According to r2SCAN+D3(BJ), MoW2ZrSe3S5 (Pm, monoclinic) has a density of electronic states g(E) within roughly 0.4 eV on either side of the Fermi level of 0.251 states/eV per atom.
At the rev-vdW-DF2 level, ordered NbMo0.5W0.5S3Se (P1, triclinic) (-3% biaxial strain in the (001) plane) shows a density of electronic states g(E) within roughly 0.4 eV on either side of the Fermi level of 0.506 states/eV per atom, a strain energy of 16.36 meV per atom and an average in-plane stress (σ_xx + σ_yy)/2 (tensile > 0) of -4.720 GPa.
According to PBEsol, Al12NbHf3 (Im-3m, cubic) (on the lattice of Ti3NbAl12) has a density of electronic states g(E) within roughly 0.4 eV on either side of the Fermi level of 0.472 states/eV per atom.
At the AM05 level, ordered WGe0.75Si1.25 (Cm, monoclinic) (+3.6% biaxial strain in the (010) plane) shows a density of electronic states g(E) within roughly 0.4 eV on either side of the Fermi level of 0.228 states/eV per atom, a strain energy of 56.16 meV per atom and an average in-plane stress (σ_xx + σ_yy)/2 (tensile > 0) of 16.15 GPa.
According to PBEsol, hexagonal Mn5Ge3 (-1.2% biaxial strain in the (0001) plane) has a density of electronic states g(E) within roughly 0.4 eV on either side of the Fermi level of 0.848 states/eV per atom, a spin polarization P close to the Fermi level of -5.53 %, a largest single-site spin moment (m_max) of 2.793 μB, a strain energy of 5.156 meV per atom and an average in-plane stress (σ_xx + σ_yy)/2 (tensile > 0) of -4.921 GPa. In experiments on unstrained Mn5Ge3 (hexagonal D8_8 Mn5Si3-type, P63/mcm), the ordered moment is 2.6 μB (for Mn, magnetometry).
According to TM, Ir4CuNi3 (P-1) has a density of electronic states g(E) within roughly 0.4 eV on either side of the Fermi level of 1.286 states/eV per atom.
At the HSE06 level, Co2Zr2HfSc2 (P1, triclinic) shows a density of electronic states g(E) within roughly 0.4 eV on either side of the Fermi level of 0.826 states/eV per atom.
According to HSE12s, Co5IrSc6 (Cmmm, orthorhombic) has a density of electronic states g(E) within roughly 0.4 eV on either side of the Fermi level of 0.390 states/eV per atom, a spin polarization P close to the Fermi level of -10.24 % and a largest single-site spin moment (m_max) of 1.584 μB.
According to r²SCAN, GaPtSr (P213, cubic) has a density of electronic states g(E) within roughly 0.4 eV on either side of the Fermi level of 0.469 states/eV per atom.
At the LDA level, VUC2 (Pnma, orthorhombic) shows a density of electronic states g(E) within roughly 0.4 eV on either side of the Fermi level of 1.038 states/eV per atom.
According to PBEsol, Al2Mn (P4/mmm, tetragonal) (spins parallel) has a density of electronic states g(E) within roughly 0.4 eV on either side of the Fermi level of 0.660 states/eV per atom and a spin polarization P close to the Fermi level of 4.90 %.
At the PBEsol level, Ni3Ti (R-3m, rhombohedral) shows a density of electronic states g(E) within roughly 0.4 eV on either side of the Fermi level of 0.349 states/eV per atom and a total energy with respect to the I4/mmm structure of -60.08 meV per atom.